compound, space group, system, functional, remark, cell volume per atom [Å³ per atom], measured
ordered GaP0.5Sb0.5, Cm, -, HSEsol, -, 23.7, -
Ga2 N1 P1, R3m, uniaxial strain ∥ [1-100]: -2%, GGA-PBEsol, -, 15.4, -
Al1 N1 Zr2, R-3m, -, r2SCAN+rVV10, -, 16.3, -
Ga4 Hg1 Sb4 Te1, R3m, uniaxial strain ∥ [11-20]: +1%, GGA-PBEsol, -, 29.8, -
Be1 S3 Se1 Zn3, R3m, -, GGA-PBEsol, -, 18.6, -
ordered Zr0.5Ti0.5GeO4, Immm, pressure: 10 GPa, DFT-LDA, -, 9.8, -
Au2 Ga2 Mg1 Y1, P-3m1, -, vdW-DF3-opt2, -, 19.1, -
Hf2Mo3Cr, R-3m, -, r2SCAN-L, -, 17.2, -
RhAl2In, I-4m2, -, HISS, -, 15.8, -
zinc-blende AlN, -, uniaxial strain ∥ [110]: -3%, HSE, -, 10.2, unstrained AlN (P63mc): volume 10.43 Å³/atom (diffraction)
Fe1 Mn2 Zn1, F-43m, -, GGA-PBEsol, doubtful, 11.4, -
orthorhombic-II HfO2, -, (001)-plane biaxial strain: -2.4%, MS-B86bl, -, 9.6, unstrained HfO2 (P21/c): volume 11.53 Å³/atom (diffraction)
Se1 Si1 Zr3, Cmcm, -, OFR2, -, 20.4, -
N4 Nb2 Ti1 W1, Pmm2, -, HSE, -, 10.0, -
PtPd2, Cmcm, -, r²SCAN, -, 15.0, -
Ag1 Mg1 Zn2, I-4m2, -, GGA-PBEsol, -, 15.8, -
Rb1 Se1, P-6m2, -, PBEsol+D3(BJ), -, 34.3, -
Br2 F4 Rb2 Se1, I4/mmm, -, DFT-LDA, -, 23.9, -
tetragonal SiS2, -, -, SOGGA11, -, 26.5, volume 21.34 Å³/atom (diffraction)
GeC, R-3m, -1% biaxial strain in the (0001) plane, GFN1-xTB (tight binding), -, 12.7, -
ordered In0.2Ga0.4Al0.4P, Imm2, -, r²SCAN, -, 21.4, -
In4NPAs2, R3m, -, HSE, -, 24.3, -
CuInZrSe3, P21/m, -, r2SCAN0, -, 24.7, -
Al1 Br5 Cl1 Lu1, P1, -, HSE06+D3, -, 30.8, -
Nb1 Ni5, P-62m, -, OFR2, -, 11.4, -
N1 S1 Sc2, R3m, -, PET-OMat-S (machine-learned potential), -, 14.6, -
HfTaSi, P4/nmm, -, MS2, -, 17.5, -
Ge2 Ir1 La1 Sn1, I4mm, -, r²SCAN, -, 21.7, -
ordered Sn0.5Si0.5O2, Cmmm, uniaxial strain ∥ [001]: +2%, rigid-ion Morse (force field), -, 10.2, -
ordered Cs0.5Rb0.5Te, Pmc21, -, GGA-PBEsol, -, 40.5, -
H6 Ru1 Sr1 Zn1, R3m, -, r2SCAN+D3(BJ)+SOC, -, 10.6, -
AgCuGa2S2Te2, C2, -, HISS, -, 24.2, -